Simulation summary

[SOGGA11] trigonal MgAl2SnO6 [P-3m1], lattice parameters set to MgGa2SnO6 values: computed band-gap energy = 0.63 eV
[r²SCAN] rhombohedral RbCO3 [R-3c], lattice parameters set to CsCO3 values: computed band-gap energy = 0.00 eV
[GGA-PBEsol] rhombohedral NaLi2BiBr6 [R-3], +2.25% (0001) biaxial strain (remark: without LO-TO splitting): highest Γ-point phonon frequency = 248 cm-1
[r²SCAN] Zr2Zn2Al3In [Fmmm]: electronic DOS in a window of about ±0.4 eV centered on the Fermi energy = 0.242 states/eV per atom, max. Γ phonon freq. (computed cell) = 333.9 cm-1, alloy formation enthalpy from the P4/mmm parent compounds ZrZnAl2 and ZrZnIn2 = 25.16 meV/atom
[HSE] B19 MoRh (remark: without LO-TO splitting): highest Γ-point phonon frequency = 226 cm-1
[r2SCAN+SOC] tetragonal Ba2IrZnN [P4/mmm], uniaxial [110] strain of +2%: cell volume per atom = 25.6 Å3/atom
[r²SCAN] Ca3Al2Se6 [R3]: computed lowest direct band-gap energy E_dir = 2.135 eV
[MACE-MPA-0 (machine-learned potential)] tetragonal CaRuO4 [I41/a], +1% (001) biaxial strain: minimum optical phonon frequency ω_min at the Γ point (imaginary modes negative) = 80.67 cm-1
[DFT-LDA] cubic ZrMoW4 [F-43m]: electronic DOS in a window of about ±0.2 eV centered on the Fermi energy = 1.192 states/eV per atom
[GGA-PBEsol] cubic calcium difluoride [Fm-3m], uniaxial [110] strain of +1.5%: cell volume per atom = 13.3 Å3/atom; vs experiment: unstrained CaF2 (Fm-3m): volume = 13.58 Å³/atom (diffraction)
[mBEEF] rhombohedral ordered Mg0.8Zn0.2Se [R3m]: CBM effective mass = 0.23 m0
[MACE-MPA-0 (machine-learned potential)] Mn6Al2GaSi3 [Immm]: cell volume per atom = 12.4 Å3/atom
[GGA-PBEsol] tetragonal RhCu2Ga [P4/mmm], under uniaxial strain of +3% in the [110] direction, other dimensions fixed: electronic DOS in a window of about ±0.2 eV centered on the Fermi energy = 0.245 states/eV per atom, mean carrier speed at the Fermi energy = 6.305 10⁵ m/s, energy relative to the unstrained structure = 10.68 meV/atom, tension-positive uniaxial stress = 8.581 GPa
[PET-OMat-S (machine-learned potential)] Ag2In2Se3S [Pm], +2% uniaxial strain along [010] (remark: without LO-TO splitting): highest Γ-point phonon frequency = 315 cm-1
[DFT-LDA] orthorhombic Ga4NP2As [Pmm2]: electronic DOS in a window of about ±0.4 eV centered on the Fermi energy = 0.029 states/eV per atom
[r²SCAN] Ca2Ta2O7 [Fd-3m], at 7.5 GPa: cell volume per atom = 12.4 Å3/atom; vs experiment: Ca2Ta2O7 (Fd-3m) at ambient pressure: volume = 12.67 Å³/atom (diffraction)
[DSH] Ra2YBiO6 [C2/m]: computed lowest direct band-gap energy E_dir = 4.941 eV
[MACE-MPA-0+D3(BJ) (machine-learned potential)] KNaCa2Br6 [R3], on the lattice of KNaSr2Br6 (remark: without LO-TO splitting): highest Γ-point phonon frequency = 179 cm-1
[GGA-PBEsol] orthorhombic VRuPtAu [Pmmm], +3% (100) biaxial strain: cell volume per atom = 14.8 Å3/atom
[TM] triclinic Sc4La3GaO12 [P-1]: cell volume per atom = 13.8 Å3/atom
[MS2] tetragonal YBiO2I2 [P4mm] (remark: doubtful: it includes the strain energy of another functional's geometry): formation energy per atom = -1.98 eV per atom
[PET-OMat-S (machine-learned potential)] rhombohedral InGeTe2 [R-3m], uniaxial [1-100] strain of -0.5%: cell volume per atom = 28.8 Å3/atom
[MACE-MPA-0 (machine-learned potential)] orthorhombic Y3TaO7 [Cmcm]: formation energy per atom = -3.56 eV per atom
[DFT-LDA] rhombohedral trititanium tetranitride [R-3m]: formation energy per atom = -1.93 eV per atom